Within HSE06 hybrid DFT, a freestanding sheet of CdFeBr4 [C2/m] (layer count 2) is found to have a max. atomic spin moment ms of 3.670 Bohr magnetons.
A (110) slab of CsCl-type VFe (slab thickness = 16.1 Å) was studied in GGA-PBEsol, where its average nearest-neighbor distance equals 2.415 Å, its z_max − z_min of the slab's atomic positions equals 14.17 Å and its shortest interatomic distance equals 2.282 Å.
Within GGA-PBEsol, F replacing H in MoH [P42/mmc] (F doping level: 25%) is found to have a cell length a of 2.982 Å, a lattice parameter c of 4.655 Å, an average distance from the dopant site to its 4 nearest neighbors of 2.138 Å and a relative change in mean atomic volume of 11.94 %.
A (11-20) slab of AlB2-type LuB2 (slab thickness = 9.6 Å) was studied in GGA-PBEsol, where its work function Φ equals 3.46 eV.
NaInO2 [R-3m] was studied in HSE06@PBE, where its calculated direct gap Eg,dir equals 3.341 eV. As measured, it has a band gap of 3.9 eV (powder).
The (100) surface of Ga3As2P [I-4m2] (8.0 Å film) was studied in GGA-PBEsol (remark: doubtful: it includes the strain energy of another functional's geometry), where its E_surf equals 0.73 J m-2.
Within GGA-PBE, CaCo2P2 [I4/mmm] is found to have a density of states within about 0.2 eV of the Fermi energy of 0.535 states/eV per atom, a spin polarisation near the Fermi level of 27.40 % and a max. atomic spin moment ms of 0.581 Bohr magnetons. As measured, it has an ordered moment of 0.35 μB (single crystal, for Co, 4.2 K, zero-field 59Co NMR).
Within GGA-PBE, MoSi3C4 [P3m1] is found to have a ΔEf of 0.00 eV atom⁻¹.
A (001) slab of tetragonal scheelite BiVO4 (slab thickness = 8.8 Å) was studied in GGA-PBE, where its E_surf equals 0.34 J m-2.
A (100) slab of Mn2FeGe [Ama2] (slab thickness = 6.2 Å) was studied in PET-OMat-S (machine-learned potential), where its E_surf equals 1.64 J m-2.
Within RPBE, the (11-20) surface of rhombohedral LaGaO3 [R-3c] (5.6 Å film) is found to have an IP of 5.49 eV.
Within GGA-PBE, N substituting for O (next to 1 Cd and 3 Zn) in CdZnO2 [P3m1] (12.5% N) is found to have a cell length a of 3.433 Å, a lattice parameter c of 5.682 Å, an average distance from the dopant site to its 4 nearest neighbors of 2.060 Å and a relative change in mean atomic volume of -0.447 %.